| Compound | Space group | System | Functional | Remark | Result | experiment |
|---|---|---|---|---|---|---|
| PZT 50/50 | Pmm2, orthorhombic | (001) in-plane biaxial strain of +1%, no out-of-plane cell relaxation | r²SCAN | without LO-TO splitting | highest Γ-point phonon frequency 722 1/cm | - |
| In3ScAl2N6 | P31m, trigonal | -2.4% uniaxial strain parallel to [11-20] | r²SCAN | - | static dielectric constant 10.8 | - |
| TiTaGe2Si2 | F222, orthorhombic | - | PET-OMAD-S (machine-learned potential) | - | minimum optical phonon frequency ω_min at the Γ point (imaginary modes negative) 132.6 1/cm | - |
| c-boron phosphide | - | - | LDA | - | calculated direct gap Eg,dir 3.427 eV | BP (F-43m): smallest direct gap = 4.25 eV (film, photo- and electroreflectance) |
| NbWS3Se | - | free-standing 2D crystal | LDA | - | density of states within about 0.2 eV of the Fermi energy 0.442 states/eV per atom | - |
| GeGa2Te4 | I-4m2, tetragonal | - | LDA | - | minimum optical phonon frequency ω_min at the Γ point (imaginary modes negative) -43.79 1/cm | - |
| AuFeOTe | Cmme, orthorhombic | (001) biaxial strain, ε = -2.25% | PBE | - | cell volume per atom 18.7 A^3/atom | - |
| Si3CGe2 | P3m1, trigonal | - | SCAN | doubtful | density of states within about 0.2 eV of the Fermi energy 0.082 states/eV per atom | - |
| Cu3Co2Ni | P-3m1, trigonal | - | PBEsol | - | cell volume per atom 10.9 A^3/atom | - |
| Lu2TaNbO8 | P2, monoclinic | - | r²SCAN | - | cell volume per atom 11.9 A^3/atom | - |
| PtNiGeSi | Pmn21, orthorhombic | - | MACE-MPA-0 (machine-learned potential) | - | Voigt–Reuss–Hill shear modulus 54.06 GPa; VRH-averaged elastic modulus E 144.2 GPa | - |
| In2AlP2As | P3m1 | - | PET-MAD-S 1.6 (machine-learned potential) | - | B0 66 GPa | - |